Simulation summary

Task: estimate the DFT-PBE result for Cu (space group Fm$\bar{3}$m).
Answer: DOS near E$_F$ (about ±0.2 eV) 0.300 states/eV per atom and average Fermi velocity 10.86 10⁵ m/s

Q: What does PET-MAD-S 1.6 (machine-learned potential) give for La$_2$ZrN$_2$S$_2$ (space group P$\bar{6}$m2)?
A: The ΔE$_f$ is -1.7 eV per atom.

Task: estimate the DFT-PBEsol result for Mg$_5$Sn$_2$O$_7$ (space group C2/m).
Answer: ΔE$_f$ -2.2 eV per atom

Q: What does DFT (r2SCAN) give for rhombohedral RbLaS₂ (space group R-3m)?
A: The mean atomic volume is 31 Å3/atom.
When it is measured, the volume is 30.54 Å³/atom (293 K, diffraction).

Q: What does PBEsol+D3(BJ) give for Li$_2$PbIn (space group Fm$\bar{3}$m)?
A: The DOS near E$_F$ (about ±0.2 eV) is 0.287 states/eV per atom and the average Fermi velocity is 12.31 10⁵ m/s.

Task: estimate the DFT (r2SCAN) result for Al$_3$PAs$_2$ (space group P3m1) (biaxially strained by +2.4% in the (0001) plane).
Answer: total energy per atom referenced to zero strain 13.70 meV/atom and avg. in-plane stress (+ = tension) 4.033 GPa

Task: estimate the MACE-MPA-0 (machine-learned potential) result for Li2SbNbO6 (space group R-3).
Answer: bulk modulus B$_0$ 132 GPa

Task: estimate the DFT (LDA) result for LiAgS (space group F$\bar{4}$3m).
Answer: theoretical energy band gap 0.4 eV

Task: estimate the DFT-PBE result for KGdIr$_2$S$_6$ (space group P4/mmm).
Answer: mean atomic volume 20 Å3/atom

Task: estimate the DFT-PBE result for GaAlPSb (space group Pmm2) (remark: without LO-TO splitting).
Answer: top zone-centre optical mode 384 cm⁻¹

Q: What does DFT (r2SCAN) give for ScAgSe$_2$ (space group P2$_1$2$_1$2$_1$)?
A: The mean atomic volume is 22 Å3/atom.

Q: What does PBEsol+D3(BJ) give for Mg$_2$SnSiO$_6$ (space group R3)?
A: The min. optical phonon freq. at Γ (imag. as negative) is 199.4 cm⁻¹.

Task: estimate the DFT (r2SCAN) result for Si7C (space group P-43m) (-4.5% biaxial strain in the (001) plane).
Answer: volumetric mass density 2.662 g cm⁻³, mean nearest-neighbor separation 2.087 Å, minimum first-shell distance around C 1.968 Å, maximum first-shell bond length around carbon 1.968 Å and relative change in the (001) interplanar spacing 3.190 %

Q: What does BLYP give for a 2D sheet of HfSiTe (strained +0.5% along both in-plane axes) (remark: doubtful)?
A: The DOS near E$_F$ (about ±0.2 eV) is 0.304 states/eV per atom.

Task: estimate the MACE-MPA-0 (machine-learned potential) result for Ti$_3$Co$_3$Ge$_2$Si (space group P$\bar{6}$) (uniaxial strain ε = +1.2% along [1$\bar{1}$00]).
Answer: total energy per atom referenced to zero strain 0.888 meV/atom and uniaxial stress σ (positive in tension) 1.730 GPa

Task: estimate the SCAN result for BiI (space group Fm$\bar{3}$m).
Answer: DOS near E$_F$ (about ±0.2 eV) 0.802 states/eV per atom and average Fermi velocity 11.12 10⁵ m/s

Task: estimate the DFT (r2SCAN) result for In$_2$Ga (space group P$\bar{6}$2m).
Answer: ΔE$_f$ 0.1 eV per atom

Task: estimate the DFT-PBEsol result for anatase TiO2 (space group I41/amd) (-1% biaxial strain in the (110) plane).
Answer: mean atomic volume 11 Å3/atom
When unstrained TiO2 (I41/amd) is measured, the volume is 11.36 Å³/atom (diffraction).

Task: estimate the DFT (r2SCAN) result for ZrTiPd2Si4 (space group Pm) (-1% biaxial strain in the (100) plane).
Answer: length of lattice vector a 5.047 Å, unit-cell parameter b 3.502 Å, unit-cell parameter c 7.076 Å, volumetric mass density 6.179 g cm⁻³, mean nearest-neighbor separation 2.450 Å and minimum first-shell distance around Ti 2.604 Å

Task: estimate the DFT-PBE result for BaMnSb$_2$ (space group I4/mmm) (at p = 1.5 GPa).
Answer: length of lattice vector a 4.414 Å, unit-cell parameter c 24.14 Å, volumetric mass density 6.154 g cm⁻³, mean nearest-neighbor separation 3.022 Å, minimum first-shell distance around Ba 3.537 Å and maximum first-shell bond length around barium 3.946 Å
As measured, BaMnSb2 (I4/mmm) at ambient pressure has a = 4.53, c = 24.34 Å (diffraction).

Task: estimate the DFT-PBE result for Ba$_2$CrNiO$_6$ (space group P4/mmm).
Answer: DOS near E$_F$ (about ±0.2 eV) 0.603 states/eV per atom, spin polarization ratio near the Fermi energy -17.55 % and highest spin moment of any atom 0.733 μ_B

Q: What does DFT (r2SCAN) give for Al$_2$O$_3$ (space group R3m) (biaxially strained by +0.75% in the (0001) plane)?
A: The min. optical phonon freq. at Γ (imag. as negative) is 229.9 cm⁻¹.

Q: What does GW (G0W0 from PBE) give for zinc-blende GaP (space group F-43m) (on the lattice of AlP)?
A: The theoretical energy band gap is 2.1 eV.
As measured, unstrained GaP (F-43m) has a band gap of 2.24 eV (300 K).

Task: estimate the r2SCAN+rVV10 result for Co6Pd (space group C2/m).
Answer: theoretical energy band gap 0.0 eV